Calculated properties

TiGeSi (Fdd2)
functional: optB88-vdW
near-Fermi-level density of states (DOS, window half-width ≈ 0.2 eV): 0.370 states/eV per atom

Sb (Pm-3m)
functional: LDA
V/N: 28.0 Å^3/atom
experiment: volume = 31.55 Å³/atom (diffraction)

VSnS₄ (P2/m), -3% (100) biaxial strain
functional: PBE+D3(BJ)
near-Fermi-level density of states (DOS, window half-width ≈ 0.2 eV): 0.453 states/eV per atom
spin polarization near EF: 63.45 %
highest spin moment of any atom: 0.787 μB
strain energy Es: 17.86 meV per atom
half-trace of the in-plane stress tensor (compression negative): -4.821 GPa

ZnSiSb2 (P4/mmm)
functional: MACE-MPA-0 (machine-learned potential)
remark: doubtful: it relaxed to a cell whose proportions differ from the given one's by over 8%; without LO-TO splitting
highest phonon wavenumber at q = 0 (without LO–TO splitting): 119 cm-1

Mg₃PAs (Cmme), uniaxial ε_[001] = +2.4%, ε⊥ = 0
functional: HSE06
theoretical bandgap energy: 1.07 eV

Na₂O (Pn3̄m)
functional: PBE
V/N: 21.8 Å^3/atom
experiment: Na2O (Fm-3m): volume = 14.25 Å³/atom (diffraction)

IrCo2 (Immm), +1.5% biaxial strain in the (010) plane
functional: PET-OMat-S (machine-learned potential)
strain energy Es: 4.148 meV per atom
half-trace of the in-plane stress tensor (compression negative): 3.640 GPa

Ga₆Se₇ (P2₁/m)
functional: PBE
d_avg (Ga site to first-shell neighbours): 2.790 Å